DFT results

According to r2SCAN, a sheet of PbSnO₂ (space group P4mm, no. 99) (thickness of 3 layers) (remark: doubtful) has an electron affinity of 1.5 eV.
At the PBEsol level, the (110) surface of AgGaO2 (space group I-42d) (7.2 Å film) shows an electron affinity of 5.4 eV.
At the LDA level, ordered Sn₀.₂₅Si₀.₇₅(110) surface (space group C2/m, no. 12) (11.6-Å-thick slab passivated with hydrogen) shows an electron affinity of 3.8 eV.
According to PBE, polar orthorhombic ZrO₂(100) surface (7.9-Å-thick slab) (remark: doubtful: the cells may differ in a second way, such as a distortion that only some of them made, so their differences needn't come from the stated change) has an electron affinity of 3.7 eV. Experiment gives ZrO2 (phase not stated) an electron affinity of 2.5 eV.
At the r2SCAN+rVV10 level, the (010) surface of TlBS3 (space group P21/c) (11.8 Å film) shows an electron affinity of 2.7 eV.
At the HSE06@PBE level, a sheet of Sb6SSe4Te4 (space group Cm) (1 layer) (remark: doubtful) shows an electron affinity of 4.4 eV.
According to PBE, CsCNO(010) surface (space group Pnma, no. 62) (9.6-Å-thick slab) has an electron affinity of 1.1 eV.
At the PBE+D3(BJ) level, a sheet of ordered W₀.₅Mo₀.₅Se₂ (space group Pmma, no. 51) (thickness of 4 layers) shows an electron affinity of 4.0 eV.
At the PBE level, ordered Ga₀.₇₅Al₀.₂₅P₀.₅As₀.₅(010) surface (space group Cm, no. 8) (4.0-Å-thick slab) shows an electron affinity of 3.7 eV.
According to PBE, LuTiO₃Cl(100) surface (space group C2/m, no. 12) (9.5-Å-thick slab) has an electron affinity of 3.6 eV.
According to PBE, the (0001) surface of β-Si3N4 (space group P63/m) (7.3 Å film) has an electron affinity of 4.0 eV. When Si3N4 (amorphous) is measured, the electron affinity is 2.1 eV.
At the PBE0@PBE level, wurtzite GaN(101̄0) surface (11.0-Å-thick slab) shows an electron affinity of 3.3 eV. Measurements on the (10-10) surface of GaN (P63mc) find an electron affinity of 4.06 eV ((10-10) face, scanning tunnelling spectroscopy in vacuum).